| Crystal | Symmetry | Case | Functional | Remark | Result | observed |
|---|---|---|---|---|---|---|
| Sr2Au6Pb | Fm-3m | - | DFT-PBEsol | - | density of states within about 0.2 eV of the Fermi level 0.314 states/eV per atom | - |
| ZrPt2Ni | I4/mmm | - | rev-vdW-DF2 | - | volume 15.4 Å³ per atom | - |
| MgCdY6Si4 | P4/mmm | - | DFT-HSE06 | - | formation energy -0.44 eV per atom | - |
| Cu4AlGa2BS8 | C2 | (001) plane strained biaxially by -1.5% | DFT-HSE06 | - | calculated band gap 2.85 eV | - |
| Mn2Fe3Co2Pt | C2/m | +3.6% strain along [001], no Poisson relaxation | DFT-PBEsol | - | mean distance to the nearest neighbour 2.523 Å; shortest distance from Mn to its first shell of neighbours 2.523 Å; longest distance from Mn to its first shell of neighbours 2.528 Å | - |
| Be2Pb5S5Se2 | Cm | - | SevenNet-l3i5 (machine-learned potential) | - | shear modulus (Hill average) 9.16 GPa; Young's modulus (Hill average) 23.32 GPa; Poisson's ratio (Hill average) 0.273; longitudinal speed of sound in a polycrystal 2.252 km/s; transverse speed of sound in a polycrystal 1.257 km/s; elastic Debye temperature 137.1 K | - |
| Mg2In3MnS8 | R-3m | at 1.5 gigapascals | DFT-r2SCAN | - | change in volume -1.953 % | - |
| CsRbHgTe | P4222 | - | PET-OMAD-S (machine-learned potential) | - | formation energy -0.73 eV per atom | - |
| ZnInGaSe3Te | P1 | P1 site ordering, fraction of unlike pairs = 100% | DFT-PBEsol | - | volume 26.8 Å³ per atom | - |
| C17H10N5O8Se4 | P-1 | - | rVV10 | without LO-TO splitting | highest zone-center phonon frequency 3221 cm⁻¹ | - |
| HfNb3Pt4Si4 | Pm | - | PET-OMat-S (machine-learned potential) | - | lowest optical phonon at the zone centre (negative if imaginary) 82.76 cm⁻¹ | - |
| PuIr2Si2 | P4/nmm | - | MS-PBEl | not the ground state | net magnetic moment 1.00 μB per atom | - |
| Cs2SrZn2S4 | C2/m | - | DFT-HSE06 | - | calculated band gap 3.55 eV | - |
| Fe7Co | I4/mmm | - | EAM (force field) | - | volume 11.6 Å³ per atom | - |
| Fe3CoPtNi | P4mm | - | PET-OMat-S (machine-learned potential) | without LO-TO splitting | highest zone-center phonon frequency 249 cm⁻¹ | - |
| Ti2Si2O7 | C2/m | - | MACE-MPA-0 (machine-learned potential) | - | volume 11.3 Å³ per atom | - |
| In4S4SeTe | C2/m | - | DFT (LDA) | - | calculated band gap 0.00 eV | - |
| Mg3Ga2O6 | R3m | on the lattice of Mg3In2O6 | DFT-r2SCAN | - | mean electron effective mass 0.28 electron masses | - |
| CsNa2P | Pmmn | - | DFT-r2SCAN | - | calculated band gap 0.75 eV | - |
| Nb5W4Ta | P4/mmm | - | DFT-HSE06 | - | lowest optical phonon at the zone centre (negative if imaginary) 23.96 cm⁻¹ | - |
| CdMg2ZnTe4 | Pmm2 | - | MS1 | - | volume 32.9 Å³ per atom | - |
| Hf2ZrSnS8 | P-1 | ordered C2/m structure | r²SCAN+D3(BJ) | - | volume 22.6 Å³ per atom | - |
| NbMn2Te6 | C2/m | - | rVV10 | without LO-TO splitting | highest zone-center phonon frequency 244 cm⁻¹ | - |
| Cu3SbSe4 | I-42m | (110) plane strained biaxially by -1.5% | DFT-r2SCAN | - | calculated band gap 0.00 eV | Cu3SbSe4 (I-42m): band gap = 0.29 eV (roughly, a direct gap, at room temperature, by diffuse reflectance, on a polycrystal) |